Q: What does GW (G0W0 from r2SCAN) give for MgZnO2 (P4/mmm, tetragonal) (-1% strain applied along the [110] axis)?
A: The calculated direct gap Eg,dir is 5.044 eV.
In experiments on MgZnO2 (alloy, P63mc), the band gap is 4.5 eV (film).

Task: estimate the DFT (PBEsol) result for NaAgCdPbO4 (I-4) (remark: without LO-TO splitting).
Answer: highest optical phonon frequency at Γ 513 cm^-1

Task: estimate the rev-vdW-DF2 result for ZnCN2 (I-42d) (-1.5% uniaxial strain along [110]).
Answer: volume 13.2 A^3/atom
As measured, unstrained ZnCN2 (I-42d) has a volume of 13.16 Å³/atom (293 K, diffraction).

Q: What does r2SCAN meta-GGA give for CeCuOS (P4/nmm, tetragonal)?
A: The volume is 16.3 A^3/atom.
When it is measured, the volume is 16.06 Å³/atom (diffraction).